{"formula": "IrCuS3", "sg": "No. 12", "xc": "r2SCAN", "density of states within about 0.4 eV of the Fermi level [states/eV per atom]": 0.485}
{"formula": "In5Ga2Sb7", "sg": "F222", "xc": "r2SCAN", "density of states within about 0.4 eV of the Fermi level [states/eV per atom]": 0.395}
{"formula": "HfTaS2Se2", "sg": "No. 8", "case": "As at the Se position (AsSe) (next to 3 Ta), 1 of 12 replaced", "xc": "optPBE-vdW", "density of states within about 0.4 eV of the Fermi level [states/eV per atom]": 0.329}
{"formula": "Sc4IrCo2", "sg": "No. 166", "xc": "PBEsol", "density of states within about 0.4 eV of the Fermi level [states/eV per atom]": 0.617}
{"formula": "BaCu2GaS4", "sg": "No. 121", "xc": "PBEsol", "density of states within about 0.4 eV of the Fermi level [states/eV per atom]": 0.403}
{"formula": "CoNi2CuAl4", "sg": "P4mm", "xc": "LDA", "density of states within about 0.4 eV of the Fermi level [states/eV per atom]": 0.393, "spin polarisation near the Fermi level [%]": 1.99, "largest spin moment on one atom [μB]": 0.346}
{"formula": "TiHfZrTaSe8", "sg": "Cm", "xc": "LDA", "density of states within about 0.4 eV of the Fermi level [states/eV per atom]": 0.382}
{"formula": "Hf2GeSb", "sg": "No. 194", "case": "neutral Ge vacancy defect (VGe), 32-atom supercell", "xc": "TM", "density of states within about 0.4 eV of the Fermi level [states/eV per atom]": 0.509}
{"formula": "SrRh2Zn2", "sg": "No. 69", "xc": "r2SCAN", "density of states within about 0.4 eV of the Fermi level [states/eV per atom]": 0.533}
{"formula": "LaIn2Sn", "sg": "P4/mmm", "xc": "v2-sregTM", "density of states within about 0.4 eV of the Fermi level [states/eV per atom]": 0.509}
{"formula": "Ti4Zn2Al3Ga3", "sg": "No. 8", "xc": "PBEsol", "density of states within about 0.4 eV of the Fermi level [states/eV per atom]": 0.471, "energy of mixing from Ti2ZnAl3 and Ti2ZnGa3 in the Cmmm structure [meV/atom]": -4.905}
{"formula": "Pt5PdCo6", "sg": "No. 71", "xc": "r2SCAN", "remark": "doubtful: the cells may be in different spin or electronic states, so their differences needn't come from the stated change", "density of states within about 0.4 eV of the Fermi level [states/eV per atom]": 0.830}
{"formula": "Pd3S8", "sg": "No. 148", "case": "neutral native Pd interstitial (Pd_i), 33-atom supercell", "xc": "r2SCAN", "density of states within about 0.4 eV of the Fermi level [states/eV per atom]": 0.511}
{"formula": "Zr2PtPdAl2", "sg": "No. 187", "case": "neutral antisite Al on the Zr sublattice (AlZr), 36-atom supercell", "xc": "HSE12", "density of states within about 0.4 eV of the Fermi level [states/eV per atom]": 0.415}
{"formula": "TaPd9Zn2", "sg": "No. 123", "case": "neutral Pd vacancy defect (VPd) (site 4 of 4), 48-atom supercell", "xc": "r2SCAN", "density of states within about 0.4 eV of the Fermi level [states/eV per atom]": 0.642}
{"formula": "CaY3Ag4", "sg": "No. 123", "case": "neutral Y vacancy defect (VY) (site 3 of 3), 32-atom supercell", "xc": "r²SCAN+SOC", "density of states within about 0.4 eV of the Fermi level [states/eV per atom]": 0.713}
{"formula": "Y4Ga2O", "sg": "No. 11", "xc": "GAM", "density of states within about 0.4 eV of the Fermi level [states/eV per atom]": 0.696}
{"formula": "Ba2PdCuAl6", "sg": "No. 166", "case": "Ca at the Ba position (CaBa), 1 of 8 replaced", "xc": "PBEsol", "density of states within about 0.4 eV of the Fermi level [states/eV per atom]": 0.315}
{"formula": "L21 MgNi2Sb", "xc": "r2SCAN", "density of states within about 0.4 eV of the Fermi level [states/eV per atom]": 0.445}
{"formula": "TiIr(010) surface", "sg": "No. 63", "case": "8.2 Å slab", "xc": "HSE06", "remark": "doubtful: the cells may differ in a second way, such as a distortion that only some of them made, so their differences needn't come from the stated change", "density of states within about 0.4 eV of the Fermi level [states/eV per atom]": 0.616}
{"formula": "PtCu3", "sg": "No. 221", "case": "Co at the Pt position (CoPt), 1 of 8 replaced", "xc": "HSE12s", "density of states within about 0.4 eV of the Fermi level [states/eV per atom]": 0.210, "spin polarisation near the Fermi level [%]": -2.04, "largest spin moment on one atom [μB]": 2.028}
{"formula": "β-Mn-type Mo3Al2C", "case": "Co at the Mo position (CoMo), 1 of 12 replaced", "xc": "PBEsol", "density of states within about 0.4 eV of the Fermi level [states/eV per atom]": 0.637}
{"formula": "fcc Co", "case": "substitutional Re (ReCo), 1 of 27 replaced", "xc": "AM05", "density of states within about 0.4 eV of the Fermi level [states/eV per atom]": 1.252, "spin polarisation near the Fermi level [%]": -49.44, "net spin moment of the cell [μB]": 38.09, "largest spin moment on one atom [μB]": 1.647}
{"formula": "ordered Mg0.5Zn0.5Sc", "sg": "No. 99", "case": "neutral Mg vacancy defect (VMg), 32-atom supercell", "xc": "HSE06", "density of states within about 0.4 eV of the Fermi level [states/eV per atom]": 0.728}
{"formula": "RuIrPd", "sg": "No. 156", "xc": "r2SCAN", "density of states within about 0.4 eV of the Fermi level [states/eV per atom]": 1.018}
{"formula": "TaW4Ge2Si8", "sg": "No. 139", "case": "Al at the Si position (AlSi) (site 2 of 4), Al doping level: 6.25%", "xc": "optB88-vdW", "density of states within about 0.4 eV of the Fermi level [states/eV per atom]": 0.216}
{"formula": "Mn3Sn", "sg": "P63/mmc", "xc": "PBEsol", "density of states within about 0.4 eV of the Fermi level [states/eV per atom]": 1.247, "spin polarisation near the Fermi level [%]": 31.64, "largest spin moment on one atom [μB]": 1.605, "experiment": "ordered moment 3 μB (for Mn, by neutron diffraction)"}
{"formula": "Ag12GaSn3", "sg": "No. 123", "xc": "AM05", "density of states within about 0.4 eV of the Fermi level [states/eV per atom]": 0.303}
{"formula": "Ti5NbC2N4", "sg": "P3m1", "case": "neutral Ti vacancy (site 4 of 5), 48-atom cell", "xc": "OFR2", "remark": "doubtful: the cells may differ in a second way, such as a distortion that only some of them made, so their differences needn't come from the stated change", "density of states within about 0.4 eV of the Fermi level [states/eV per atom]": 0.309}
{"formula": "Zr2MoGe2", "sg": "P4/mbm", "case": "Hf substituting for Zr, 1 in 12", "xc": "r2SCAN", "density of states within about 0.4 eV of the Fermi level [states/eV per atom]": 0.344}
{"formula": "Cu7Ge", "sg": "Fm-3m", "case": "neutral Ge-on-Cu antisite (next to 12 Cu), 32-atom cell", "xc": "HSE06", "density of states within about 0.4 eV of the Fermi level [states/eV per atom]": 0.218}
{"formula": "Mg2Ag3Cd3", "sg": "No. 187", "case": "neutral Cd vacancy defect (VCd), 24-atom supercell", "xc": "r2SCAN", "remark": "doubtful", "density of states within about 0.4 eV of the Fermi level [states/eV per atom]": 0.279}